crystal & symmetry & case & functional & volume [A^3/atom] & experimental value \\
\hline
anhydrous cadmium sulfate & #63 & - & PBEsol & 13.2 & CdSO4 (Pmn21): volume 12.12 Å³/atom (diffraction) \\
α-GeTe & R3m & at p = 0.5 GPa & mBEEF & 26.1 & GeTe (Fm-3m) at ambient pressure: volume 27.27 Å³/atom (diffraction) \\
Mg2In3GaO8 & R-3m & - & r2SCAN & 12.2 & - \\
MgBe$_3$O$_4$ & Cm & - & r2SCAN & 8.1 & - \\
Ta$_2$GaC & R$\bar{3}$m & - & PBEsol & 14.2 & - \\
AgPO$_3$ & C2/m & - & r2SCAN+D4 & 10.8 & AgPO3 (P21/c): volume 13.11 Å³/atom (diffraction) \\
SnAs$_2$Te$_4$ & R$\bar{3}$m & - & r2SCAN+rVV10 & 29.2 & - \\
W$_5$Ag & Cmmm & +2% (001) biaxial strain & BLYP & 17.4 & - \\